DFT results

| Compound | Symmetry | Theory | V/N [Å³ per atom] | lab value |
|---|---|---|---|---|
| TiS | P-6m2 | DFT-LDA | 14.1 | TiS (R-3m): volume 14.86 Å³/atom (diffraction) |